{"formula": "BaSrTi2O6", "sg": "I4mm", "xc": "PBE", "volume [Å³/atom]": 12.9}
{"formula": "GeSi₃", "sg": "No. 10", "case": "(001) surface plane, 6.7 Å film, hydrogen-capped", "xc": "revPBE", "theoretical band gap [eV]": 1.10}
{"formula": "Cd₃SSe₂", "sg": "No. 44", "case": "(010) surface plane, 12.7 Å film", "xc": "r2SCAN", "remark": "doubtful: it includes the strain energy of another functional's geometry", "surface energy [J/m2]": 0.36}
{"formula": "CSi₃", "sg": "No. 156", "case": "(112̄0) surface plane, 5.1 Å film", "xc": "PET-OMat-S (machine-learned potential)", "surface energy [J/m2]": 0.91}
{"formula": "Pd₂GeSi", "sg": "No. 4", "case": "(100) surface plane, 9.9 Å film", "xc": "PBEsol", "work function [eV]": 4.60}
{"formula": "SnGe2Si7", "sg": "Cm", "case": "neutral F interstitial, 30-atom cell, from the pure elements", "xc": "SevenNet-l3i5 (machine-learned potential)", "formation energy [eV]": -2.06}
{"formula": "SnPb₂Si₃Ge₆", "sg": "No. 8", "xc": "LDA", "volume [Å³/atom]": 24.2}
{"formula": "wurtzite CdS", "case": "(101̄0) surface plane, 3.6 Å film", "xc": "PBEsol", "mean distance to the nearest neighbour [Å]": 2.436, "distance between the film's outermost nuclei [Å]": 1.717, "shortest distance between two atoms [Å]": 2.436}
{"formula": "NbMoN₂", "sg": "No. 187", "case": "substitutional C on the N site (next to 3 Mo and 3 Nb), 25% C", "xc": "PBEsol", "density of states within about 0.4 eV of the Fermi level [states/eV per atom]": 0.291}
{"formula": "fcc Li", "case": "(001) surface plane, 4.3 Å film", "xc": "PBEsol", "surface energy [J/m2]": 0.52}
{"formula": "TiHfCN", "sg": "R3m", "case": "O substituting for N, 25% O", "xc": "revTPSS", "density of states within about 0.4 eV of the Fermi level [states/eV per atom]": 0.309}
{"formula": "Y2ScGaAlN5", "sg": "Cm", "xc": "PBEsol", "density [g/cm³]": 5.517, "mean distance to the nearest neighbour [Å]": 2.106, "lattice constant a [Å]": 10.41, "lattice constant b [Å]": 3.191, "lattice constant c [Å]": 7.938, "β of the conventional cell [°]": 117.2}
{"formula": "Hf₂ZrSTeSe₄", "sg": "No. 8", "xc": "rev-vdW-DF2", "volume [Å³/atom]": 25.6}
{"formula": "Al₃AsSb₂", "sg": "No. 156", "case": "substitutional Ge on the Sb site (site 2 of 2), 25% Ge", "xc": "WC", "theoretical gap between filled and empty levels [eV]": 0.000}
{"formula": "Na₃PN₂O₆", "sg": "No. 44", "case": "(010) surface plane, 5.2 Å film", "xc": "PBEsol", "theoretical band gap [eV]": 2.41}
{"formula": "BaPb₂Ti₃O₉", "sg": "No. 156", "xc": "MACE-MPA-0 (machine-learned potential)", "remark": "doubtful: the cell and its end members may not have kept one structure", "energy of mixing from BaTiO3 and PbTiO3 in the R3m structure [meV/atom]": -2.600}
{"formula": "NaGe₃P₃", "sg": "No. 26", "case": "neutral P monovacancy (site 3 of 3), 28-atom cell", "xc": "HSE06@PBE", "net spin moment of the cell [μB]": 1}
{"formula": "In₆Al₂P₆SbAs", "sg": "No. 8", "xc": "LDA", "electron effective mass [m_e]": 0.06}
{"formula": "delta-HfN", "case": "(001) surface plane, 4.5 Å film", "xc": "PBEsol", "mean distance to the nearest neighbour [Å]": 2.206, "distance between the film's outermost nuclei [Å]": 2.303, "shortest distance between two atoms [Å]": 2.206}
{"formula": "BaS", "sg": "P63/mmc", "case": "(11-20) surface, 4.4 Å film", "xc": "HSE06@PBE", "theoretical smallest direct gap [eV]": 3.470, "lab value": "bulk BaS (NaCl structure, Fm-3m): smallest direct gap 3.94 eV (2 K, at X)"}
{"formula": "Sn₃SSe₅", "sg": "No. 8", "case": "2D slab, 1 layer", "xc": "r2SCAN+D3(BJ)", "formation energy [eV/atom]": -0.38}
{"formula": "AlN", "sg": "F-43m", "xc": "PBEsol", "formation energy [eV/atom]": -1.48, "lab value": "AlN (P63mc): formation enthalpy -76.47 kcal/mol (single crystal, 298.15 K, direct nitridation calorimetry)"}
{"formula": "CdMnTe2", "sg": "P-3m1", "case": "(11-20) surface, 4.1 Å film", "xc": "PBEsol", "magnetic moment [μB/atom]": 1.25}
{"formula": "W2MoSi6", "case": "(001) film, about 10 Å thick ({100} on the underlying tetragonal axes), with Hf for the outermost W", "xc": "PBE", "magnetic moment [μB/atom]": 0.05}
{"formula": "ZrGeO₄", "sg": "No. 119", "case": "(100) surface plane, 3.9 Å film", "xc": "HSEsol", "theoretical band gap [eV]": 4.76}
{"formula": "Ge₃C", "sg": "No. 186", "case": "(112̄0) surface plane, 9.1 Å film", "xc": "PBEsol", "remark": "doubtful: it includes the strain energy of another functional's geometry", "surface energy [J/m2]": 0.68}
{"formula": "Sr2MgReO6", "sg": "Fm-3m", "case": "neutral Mg vacancy, 40-atom cell", "xc": "PW91", "remark": "doubtful", "density of states within about 0.4 eV of the Fermi level [states/eV per atom]": 0.231, "net spin moment of the cell [μB]": 0.090, "largest spin moment on one atom [μB]": 0.017}
{"formula": "ZrTiS4", "sg": "P21212", "xc": "SevenNet-l3i5 (machine-learned potential)", "formation energy [eV/atom]": -1.27}
{"formula": "ferroelectric orthorhombic ZrO₂", "case": "(100) surface plane, 10.5 Å film", "xc": "LDA", "electron affinity [eV]": 4.19, "lab value": "ZrO2 (phase not stated): electron affinity 2.4 eV"}
{"formula": "TaW₂", "sg": "No. 69", "xc": "PBEsol", "lattice constant a [Å]": 3.181, "lattice constant b [Å]": 4.540, "lattice constant c [Å]": 13.50, "density [g/cm³]": 18.70, "mean distance to the nearest neighbour [Å]": 2.727, "shortest distance between two atoms [Å]": 2.704}
{"formula": "TiO₂", "sg": "No. 62", "xc": "Buckingham (force field)", "remark": "doubtful: it relaxed to a cell whose proportions differ from the given one's by over 8%", "volume [Å³/atom]": 17.2, "lab value": "TiO2 (P42/mnm): volume 10.39 Å³/atom (diffraction)"}
{"formula": "Cu₂IrOsO₆", "sg": "No. 148", "xc": "PBE+U", "density of states within about 0.4 eV of the Fermi level [states/eV per atom]": 0.613}